[PBEsol] CaZn2Sb2 in P-3m1, (11-20) surface, 6.6 Å film: electron affinity = 3.7 eV
[r2SCAN] BaSn3 in P6_3/mmc, #194 (remark: doubtful: it includes the strain energy of another functional's geometry): enthalpy of formation = -0.5 eV per atom [observed: formation enthalpy = -46.5 kcal/mol, or -0.504 eV/atom (298 K)]
[r2SCAN] Ba3In2O5F2 in I4/mmm, #139, Cd incorporated on the In sublattice, 1 in 4 (remark: doubtful): M_tot per cell = 0.250 μ_B, maximum local spin moment = 0.041 μ_B
[MEAM (force field)] Co2Cu3 in Immm, #71: incompressibility = 164 GPa
[PBEsol] NbSiC2 in R3m, #160 (remark: without LO-TO splitting): ω_max(Γ) = 706 cm⁻¹
[PBEsol] ZnCdIn4Se8 in C2, #5: atomic volume = 27 Å^3/atom
[PBE] Hg2SeTe in P3m1, #156: lattice parameter a = 4.569 Å, lattice constant c = 7.493 Å
[PBE] Cd2ZnS3 in P3m1, #156, Hg incorporated on the Cd sublattice (site 1 of 2), 1 in 8: energy of substitution = 1.0 eV
[PBE] Ta2O5 in Cmmm, #65, neutral vacant O site (site 1 of 3), 28-atom cell (remark: doubtful: the moment doesn't fit the electron count, so bands are partly filled on this k-mesh): calculated largest eigenvalue gap in the neighborhood of the Fermi level = 2.174 eV, calculated HOMO-LUMO energy gap ΔEHL = 0.000 eV [observed: undoped Ta2O5 (phase not stated): band gap = 3.85 eV (crystalline)]
[HSE06] PbCd2Zn3Se6 in Cm, #8, neutral vacant Cd site (site 2 of 2), 36-atom cell: calculated largest eigenvalue gap in the neighborhood of the Fermi level = 1.546 eV, calculated HOMO-LUMO energy gap ΔEHL = 1.546 eV
[PBEsol] Ca3Hf3Sn2C2 in P-4m2, #115: enthalpy of formation = -0.4 eV per atom
[LDA] AlN, neutral vacant Al site in a sheet, 32-atom cell: E_vac − EF = 5.3 eV
[rev-vdW-DF2] GeTe, (11-20)-oriented slab, about 13 Å thick, with Pb for the outermost Ge: electron affinity = 3.9 eV
[LDA] HfSn3O8 in C2/m, #12, S incorporated on the O sublattice (site 3 of 3), 1 in 16: energy of substitution = 4.1 eV
[EAM (force field)] Ti2Mo5(001) surface in C2/m, #12, 13.9 Å film: surface energy σ = 2.6 J/m²
[PBE] AlP, (110)-oriented slab, about 10 Å thick, with As for the outermost P: electron affinity = 4.5 eV
[PBE] wurtzite GaAs(10-10) surface in P6_3mc, #186, 13.8 Å film: ionization potential (IP) = 4.9 eV [observed: GaAs (phase not stated): ionisation energy = 5.47 eV (photothreshold)]
[LDA] GeBiSbSe4 in R3m, neutral Sb vacancy, 28-atom cell: calculated HOMO-LUMO energy gap ΔEHL = 0.000 eV
[PBE] rocksalt HfC in Fm-3m, #225, neutral vacant Hf site, 32-atom cell: D(E) averaged from about 0.4 eV below to about 0.4 eV above EF = 0.241 states/eV per atom
[r2SCAN] Pt2Bi3Sb(0001) surface in R-3, #148, 7.9 Å film: E_vac − EF = 4.2 eV
[PBEsol] AlGa3O6 in R3, #146, In incorporated on the Al sublattice, 1 in 4: lattice parameter a = 4.998 Å, lattice constant c = 13.46 Å, average nearest-neighbor distance at the 6-coordinate dopant site = 2.127 Å, relative change in volume per atom = 2.947 %
[SevenNet-l3i5 (machine-learned potential)] α-ZnCl2 (remark: doubtful: it relaxed to a cell whose proportions differ from the given one's by over 8%): atomic volume = 30 Å^3/atom [observed: ZnCl2 (P21/c): volume = 25.10 Å³/atom (diffraction)]
[PBE] 1T-PtS2 in P-3m1, sheet, 4 layers: ionization potential (IP) = 5.4 eV
[PBE+D3(BJ)] GaSe in P-6m2, #187: lattice parameter a = 3.780 Å, lattice constant c = 15.87 Å, density ρ = 5.031 g/cm^3, nearest-neighbor distance averaged over all atoms = 2.467 Å, average spacing between adjacent layers = 7.934 Å [observed: a = 3.755, c = 15.946 Å (ε (2H)); GaSe (hexagonal): density = 5.03 g/cm³ (300 K)]